Calculated properties

tetragonal Br<sub>2</sub>CuO<sub>2</sub>Sr<sub>2</sub> (space group I4/mmm)
functional: r2SCAN+rVV10
average volume per atom: 19.4 Å3/atom
lab value: volume 19.50 Å³/atom (diffraction)

BiThTe (space group P4/nmm)
functional: r2SCAN+rVV10
average volume per atom: 31.1 Å3/atom

Ca3Al2Si3O12 (space group Ia-3d)
functional: DFT (r2SCAN)
average volume per atom: 10.4 Å3/atom
lab value: volume 10.44 Å³/atom (diffraction)

monoclinic CrMn<sub>5</sub>O<sub>8</sub> (space group C2/m)
functional: r2SCAN+U
average volume per atom: 11.1 Å3/atom

tetragonal AgGeInTe<sub>4</sub> (space group I-4)
functional: r2SCAN+rVV10
average volume per atom: 32.1 Å3/atom

orthorhombic AsCa<sub>2</sub>PZn (space group Cmc2<sub>1</sub>)
functional: DFT (r2SCAN)
average volume per atom: 22.9 Å3/atom

orthorhombic C<sub>2</sub>CoLu (space group Amm2)
functional: DFT (r2SCAN)
average volume per atom: 11.3 Å3/atom

cubic Ca<sub>6</sub>O<sub>8</sub>Zr (space group Fm-3m)
functional: DFT (r2SCAN)
average volume per atom: 14.5 Å3/atom

SnGe3 (space group P-4m2)
functional: DFT (r2SCAN)
average volume per atom: 25.8 Å3/atom

triclinic Bi<sub>3</sub>O<sub>7</sub>Ta (space group P-1)
functional: DFT (r2SCAN)
average volume per atom: 14.9 Å3/atom

monoclinic As<sub>2</sub>Ba<sub>2</sub>CuO<sub>8</sub> (space group C2/m)
functional: DFT (r2SCAN)
average volume per atom: 17.2 Å3/atom

orthorhombic Cu<sub>2</sub>O<sub>5</sub>Sr<sub>2</sub> (space group Pbam)
functional: DFT (r2SCAN)
average volume per atom: 12.3 Å3/atom